Simulation summary

purple plague (Al2Au) in Fm-3m; PET-OMAD-S (machine-learned potential); lowest Γ-point phonon frequency excluding acoustic modes (imaginary reported as negative): 221.5 cm-1
tetragonal hafnia in No. 137; PBE; energy difference ΔE with respect to the fluorite structure: -38.88 meV/atom
CuAu-ordered GaAs0.5Sb0.5, (001) biaxial strain, ε = +2%; PBEsol; lowest Γ-point phonon frequency excluding acoustic modes (imaginary reported as negative): 59.85 cm-1
orthorhombic Hf2MoSi4Ta in No. 25; AM05; theoretical band gap Eg: 0.00 eV
tetragonal ordered SnS0.6Te0.4 in No. 139; SevenNet-0 (machine-learned potential); atomic volume: 28.1 Å3/atom
WAl2NbCo8 in P3m1; PET-OMat-S (machine-learned potential); atomic volume: 12.0 Å3/atom
rhombohedral ordered ScIn0.5Al0.5O3 in No. 146; MACE-MPA-0+D3(BJ) (machine-learned potential); bulk modulus B0: 181 GPa
GaAlN2 in P3m1, -0.8% biaxial strain in the (0001) plane; PET-OMat-S (machine-learned potential); atomic volume: 11.0 Å3/atom
ScGaAl2O6 in P-3m1; PBE; bulk modulus B0: 196 GPa
triclinic S4Se2Zr3 in No. 2; GW (G₀W₀@PBE); theoretical minimum vertical band gap: 1.931 eV
rhombohedral Au2CdLi4Sn in No. 160; r2SCAN; N(E) within ~0.2 eV of EF: 0.225 states/eV per atom
cubic Br3In6N in No. 225; PBE+D4; heat of formation: 0.05 eV per atom
monoclinic ordered GaP0.125As0.875 in No. 6; PBE; a: 7.001 angstrom; lattice parameter b: 4.043 angstrom; unit cell dimension c: 13.40 angstrom; mass per unit volume: 4.948 g/cm³; nearest-neighbor distance averaged over all atoms: 2.461 angstrom; cell angle beta (conventional cell): 100.0 deg
wurtzite GaN in P63mc; HSEsol; theoretical band gap Eg: 3.19 eV [lab value: band gap = 3.4 eV (wurtzite, at Γ)]
Sb4SeTe5 in Cm; r2SCAN+rVV10 (remark: doubtful: it includes the strain energy of another functional's geometry); heat of formation: -0.12 eV per atom
monoclinic B7CCrFe in No. 6; PBEsol; mean distance d_avg of the 12 nearest atoms from the Fe site: 2.125 angstrom
monoclinic ordered Si2.5Ge0.5N4 in No. 6, (001) biaxial strain, ε = -0.75%; GFN1-xTB (tight binding); orientationally averaged effective hole mass (harmonic average): 1.865 mₑ; strain energy per atom: 1.316 meV/atom; average in-plane stress (σxx + σyy)/2 (tensile > 0): -2.445 GPa
MoWTe4, sheet; LDA; valence band maximum below the vacuum level: 5.00 eV
hexagonal GaO3Sc in No. 194, (11-20) biaxial strain, ε = +1.2%; r2SCAN; a: 3.307 angstrom; unit cell dimension c: 11.90 angstrom; mass per unit volume: 4.851 g/cm³; nearest-neighbor distance averaged over all atoms: 1.975 angstrom; shortest center-to-vertex distance in the Ga coordination polyhedron: 1.896 angstrom; longest Ga bond length in the first coordination shell: 1.970 angstrom
W3Mo2Si10 in C2/m, -0.5% uniaxial strain along [001]; PBEsol; a: 8.453 angstrom; lattice parameter b: 3.203 angstrom; unit cell dimension c: 14.93 angstrom; mass per unit volume: 8.524 g/cm³; nearest-neighbor distance averaged over all atoms: 2.588 angstrom; shortest center-to-vertex distance in the Si coordination polyhedron: 2.577 angstrom
trigonal CGeSi4 in No. 156; MACE-MPA-0 (machine-learned potential); lowest Γ-point phonon frequency excluding acoustic modes (imaginary reported as negative): 81.07 cm-1
orthorhombic Al2AsO8P in No. 16, (100) biaxial strain, ε = -2.4%; optB88-vdW; theoretical minimum vertical band gap: 3.731 eV
tetragonal yttrium tantalate in No. 115, at 9 GPa; PBE; atomic volume: 11.1 Å3/atom [lab value: YTaO4 (P2/c) at ambient pressure: volume = 12.21 Å³/atom (diffraction)]
tetragonal ordered LiTa0.5Nb0.5O3 in No. 83, at 5 GPa; MACE-MPA-0 (machine-learned potential); atomic volume: 11.3 Å3/atom